First-principles data

With PBEsol, we obtain for Ge substituting for Si in SiCO4 (C2221) (1 in 4) (remark: doubtful) an average distance from the dopant site to its 4 nearest neighbors of 1.759 angstrom.
In the lab, TaVO5 (Pnma) shows a volume of 16.19 Å³/atom (diffraction). With CHGNet 0.3.0 (machine-learned potential), we obtain for TaVO₅ (P2₁/m) a V/N of 13.4 A^3/atom.
Experiment gives Nb2CP (P63/mmc) a = 3.28, c = 11.5 Å. Calculations on Nb₂CP (P6₃/mmc) with r2SCAN yield a lattice constant a of 3.305 angstrom and a lattice constant c of 11.54 angstrom.
Calculations on a (0001) film of Al2O3 (about 13 Å thick, with In for the outermost Al) with PBEsol yield an E_vac − E_CBM of 2.44 eV.
With PBE, we obtain for a sulfur substitutional on nitrogen (next to 2 Nb and 4 Ta) in Ta₃NbN₄ (Cmm2) (6.25% S) a lattice constant a of 5.835 angstrom, a cell parameter along the b axis of 5.956 angstrom, a lattice constant c of 5.164 angstrom, an average distance from the dopant site to its 6 nearest neighbors of 2.352 angstrom and an atomic volume change ΔΩ/Ω0 of 2.636 %.
With rVV10, we obtain for an ultrathin sheet of GeBi₂Te₄ (R3m) (2 layers) a cleaving energy of 0.51 J m-2.
Calculations on V₄ON₃ (Pm3̄m) with PET-MAD-S 1.6 (machine-learned potential) yield a GH of 69.73 GPa, a Hill-averaged Young's modulus of 193.4 GPa, a Γ-point frequency of the computational cell's topmost phonon branch of 495.4 cm⁻¹, an E_mix (ref. VO and VN, both Fm3̄m) of -4.431 meV/atom, a VRH Poisson's ratio of 0.387 and a longitudinal sound velocity vl (polycrystalline) of 7.787 km s⁻¹.
When Au3Cd (P4/mmm) is measured, the volume is 17.46 Å³/atom (diffraction). Calculations on Au₃Cd (Pm3̄m) with PBE yield a V/N of 18.6 A^3/atom.
As measured, AlNi (Pm-3m) has a formation enthalpy of -118 kJ/mol (β′, 298 K). Calculations on B2 AlNi (Pm-3m) with PET-OMat-S (machine-learned potential) yield an enthalpy of formation of -0.66 eV atom⁻¹.
Calculations on an arsenic substitutional on sulfur (next to 3 Ta) in TaNbS₄ (P6̄m2) (1 in 16) with r²SCAN+rVV10 yield a DOS within ~0.4 eV of EF of 0.608 states/eV per atom.
Calculations on chalcopyrite-type zinc tin diphosphide with r2SCAN yield a Γ-point frequency of the computational cell's topmost phonon branch of 355.7 cm⁻¹.
With PBEsol, we obtain for RuCo₂ (P3̄m1) (remark: not the ground state) a lattice constant a of 2.553 angstrom, a lattice constant c of 6.102 angstrom, a density of 10.56 g/cc, a mean distance to the closest neighbouring atom of 2.470 angstrom and a shortest interatomic distance d_min of 2.428 angstrom.
Calculations on an ultrathin sheet of germanium monophosphide (C2/m) (1 layer) with LDA yield an E_vac − E_CBM of 4.25 eV.
With PBE, we obtain for the (100) surface of NiAl5 (Cmmm) (7.8 Å film) a surface energy of 1.01 J m-2.
Calculations on the PbSnSeTe (112̄0) surface (R3m) (8.7 Å film) with HSEsol yield a calculated band gap Eg of 1.14 eV.
With PBEsol, we obtain for the TiIrSi₂ (010) surface (P2₁/m) (4.0 Å film) a mean distance to the closest neighbouring atom of 2.489 angstrom, a height difference between the highest and lowest nuclei in the film of 2.624 angstrom and a shortest interatomic distance d_min of 2.438 angstrom.
Calculations on a chlorine substitutional on selenium (site 8 of 8) in InGa₇Se₈ (Pm) (12.5% Cl) with PBE+D3(BJ) yield a calculated E_LUMO − E_HOMO of 0.000 eV.
Calculations on neutral hydrogen at an interstitial site in ScAl₂N₃ (P3̄m1) (36-atom cell) with r²SCAN0 (remark: doubtful) yield a calculated width of the largest electronic gap close to EF of 1.770 eV and a total spin moment ms of the cell of 1 Bohr magnetons.
Calculations on Zn substituting for Ga (site 2 of 5) in Ga5AlP4As2 (P3m1) (20% Zn) with PBEsol yield a lattice constant a of 3.862 angstrom, a lattice constant c of 19.36 angstrom, an average distance from the dopant site to its 4 nearest neighbors of 2.368 angstrom and an atomic volume change ΔΩ/Ω0 of -0.540 %.
With PBE0@PBE, we obtain for a sheet of LiBiCl2Br2 (Cmmm) (5 layers) a calculated band gap Eg of 4.16 eV.
Calculations on the gamma-caesium lead triiodide (010) surface (9.8 Å film) with PBE yield a mean distance to the closest neighbouring atom of 3.235 angstrom, a height difference between the highest and lowest nuclei in the film of 8.069 angstrom and a shortest interatomic distance d_min of 3.042 angstrom.
With LDA, we obtain for a selenium substitutional on tellurium (3-fold site) in pilsenite (Bi₄Te₃) (1 in 12) (remark: doubtful: it includes the strain energy of another functional's geometry) a substitution energy of -0.08 eV.
Calculations on a neutral W vacancy (site 2 of 3) in W3MoB8 (P3m1) (48-atom cell, from the pure elements) with PBE yield an E_form of 2.21 eV.
With B3LYP, we obtain for Sc₃GaBAlN₆ (Cm) a calculated band gap Eg of 3.60 eV.
Calculations on the WMo (100) surface (C2/m) (8.9 Å film) with r2SCAN yield a surface energy of 3.28 J m-2.
Calculations on HfSnS₄ (Imma) with GLLB-SC yield an effective mass of electrons of 0.24 m₀.
Calculations on CoMoGe₂ (P2₁) with PBE (remark: doubtful: it includes the strain energy of another functional's geometry) yield an enthalpy of formation of 0.04 eV atom⁻¹.
With HSE06@PBE, we obtain for BaSrLaRuO₆ (R3) a net magnetic moment μ of 0.30 μB per atom.
Experimentally, Ti6BSi2 (P-62m) has a volume of 14.86 Å³/atom (diffraction). Calculations on Ti₆BSi₂ (P6̄2m) with PET-OMat-S (machine-learned potential) yield a V/N of 14.7 A^3/atom.
With PET-OMat-S (machine-learned potential), we obtain for Ni₄AgCuSn₂ (P4/mmm) a V/N of 14.0 A^3/atom.
Calculations on the OsPt₄ (101̄1) surface (R3̄m) (7.1 Å film) with LDA yield a DOS within ~0.2 eV of EF of 1.344 states/eV per atom.
Calculations on CsCl-type TaMo with optB88-vdW yield a DOS within ~0.4 eV of EF of 0.704 states/eV per atom, a GH of 82.64 GPa, a Hill-averaged Young's modulus of 221.8 GPa, a VRH Poisson's ratio of 0.342, a longitudinal sound velocity vl (polycrystalline) of 5.011 km s⁻¹ and a S-wave velocity of the polycrystalline material of 2.458 km s⁻¹.